DFT results

When a neutral vacancy on the nickel sublattice (VNi) in In5Ni (space group #140) (24-atom cell) is calculated with LDA, the density of states N(E) averaged over approximately EF ± 0.4 eV is 0.394 states/eV per atom.
We ran r²SCAN on germanium-site silicon (SiGe) in PdPtMgGe (space group #216) (1 in 8) and found that its density of states N(E) averaged over approximately EF ± 0.4 eV is 0.410 states/eV per atom.
When Sn5Se7 (space group #12) is calculated with mBEEF (remark: doubtful), the density of states N(E) averaged over approximately EF ± 0.4 eV is 0.224 states/eV per atom.
We ran HSE06 on Ga3La (space group #194) and found that its density of states N(E) averaged over approximately EF ± 0.4 eV is 0.250 states/eV per atom.
When a substitutional rhodium impurity (RhAu) in face-centered cubic gold (1 in 27) is calculated with HSE06 (remark: doubtful), the density of states N(E) averaged over approximately EF ± 0.4 eV is 0.209 states/eV per atom.
When Al16WMoTa2Ti4 (space group #6) is calculated with LDA (remark: doubtful: the cells may differ in a second way, such as a distortion that only some of them made, so their differences needn't come from the stated change), the density of states N(E) averaged over approximately EF ± 0.4 eV is 0.528 states/eV per atom.
We ran vdW-DF3-opt1 on fluorite-type PtAl2 (space group Fm-3m) and found that its density of states N(E) averaged over approximately EF ± 0.4 eV is 0.393 states/eV per atom.
When La2Ni4GeSi3 (space group P-4m2) is calculated with LDA, the density of states N(E) averaged over approximately EF ± 0.4 eV is 0.638 states/eV per atom.
We ran r²SCAN on tin-site lead (PbSn) in D019 SnTi3 (1 in 6) and found that its density of states N(E) averaged over approximately EF ± 0.4 eV is 1.114 states/eV per atom.
We ran r²SCAN+D3(BJ)-ATM on Ag2Pd2Sr7 (space group #44) and found that its density of states N(E) averaged over approximately EF ± 0.4 eV is 0.582 states/eV per atom.
We ran PBEsol on niobium-site chromium (CrNb) (site 2 of 2) in alpha-diniobium carbide (space group #62) (1 in 16) and found that its density of states N(E) averaged over approximately EF ± 0.4 eV is 0.474 states/eV per atom.
We ran LDA on a neutral tin-on-nickel antisite (SnNi) (next to 6 Sn and 3 Y) in SnNiY (space group #157) (27-atom cell) and found that its density of states N(E) averaged over approximately EF ± 0.4 eV is 0.433 states/eV per atom.
We ran r²SCAN on Nb2Ge (space group #140) and found that its density of states N(E) averaged over approximately EF ± 0.4 eV is 0.671 states/eV per atom.
When U3As4 (space group I-43d) is calculated with HSE06, the density of states N(E) averaged over approximately EF ± 0.4 eV is 0.376 states/eV per atom, the DOS spin polarization near EF is 83.92 % and the maximum local spin moment is 2.008 μ_B. Experimentally, it has an ordered moment of 1.85 μB (single crystal, for U, 4 K, magnetisation along the [111] easy axis).
When Nb4Ti4Si5Ge3 (space group #6) is calculated with r²SCAN+SOC, the density of states N(E) averaged over approximately EF ± 0.4 eV is 0.495 states/eV per atom.
We ran PBEsol on PtNb3Ta2 (space group #65) and found that its density of states N(E) averaged over approximately EF ± 0.4 eV is 0.882 states/eV per atom.